Simulation summary

PdIn2Cu3Sn2 (Pm) was studied in PBE, where its calculated Eg equals 0.00 eV.

β-YPS (C2/m) was studied in HSE06@PBE, where its calculated Eg equals 6.64 eV.

cadmium monosulfide (CdS) (F-43m) (lattice fixed to that of CdSe) was studied in HSE06, where its calculated Eg equals 1.39 eV. Measurements on unstrained CdS (sphalerite, F-43m) find a band gap of 2.4 eV.

Within HSE06, O₆Pb₂SnTi (Pmm2) is found to have a calculated Eg of 3.41 eV.

Within HSE06, CSi₁₁ (P3m1) (remark: doubtful: the step to a band edge, which was taken from another method's bands, may not hold here) is found to have a calculated Eg of 0.00 eV.

Within PBE, 6H-SiC (P63mc) (started as P63mc) is found to have a calculated Eg of 2.02 eV. In the lab, it shows a band gap of 3.03 eV (6H, 0 K, indirect).

Within PBE0@PBE, GeBi2Sb2Se7 (P3m1) (remark: doubtful: the step to a band edge, which was taken from another method's bands, may not hold here) is found to have a calculated Eg of 0.74 eV.

Within r2SCAN, Ni₃Sb₂Sn₂ (Cm) is found to have a calculated Eg of 0.00 eV.

Within PBE, Si₂SrY₂ (P4mm) (-2% strain applied along the [001] axis) is found to have a calculated Eg of 0.00 eV.

A two-dimensional (2D) nanosheet of zirconium disulphide (ZrS₂) (uniaxial Δa/a0 = +1%, with a the shortest lattice vector) was studied in PBE, where its calculated Eg equals 1.20 eV.

Within HSE06@PBE, LaMoNaO₅ (P4/nmm) (at 3 GPa) is found to have a calculated Eg of 4.80 eV.

Within HSE06, chromic sulfide (Cr₂S₃) (R-3) is found to have a calculated Eg of 1.27 eV. Experiment gives Cr2S3 (R-3) a band gap of 0.98 eV (powder, UV-Vis absorption).

Within PBE, Ge₂MoSi₄W₂ (C2) (biaxially strained by -2.4% in the (001) plane) (remark: doubtful: the gap is so narrow that the bands may be crossed or inverted) is found to have a calculated Eg of 0.02 eV.

Hf₂O₉Pb₃Zr (P4/mmm) (at 5 GPa) was studied in HSE06@PBE, where its calculated Eg equals 3.49 eV.

Within r2SCAN+D3(BJ), AsBr₄Li (C2/m) is found to have a calculated Eg of 2.15 eV.

HfTi3O8 (Pm) was studied in GW (G0W0 from PBE), where its calculated Eg equals 5.03 eV.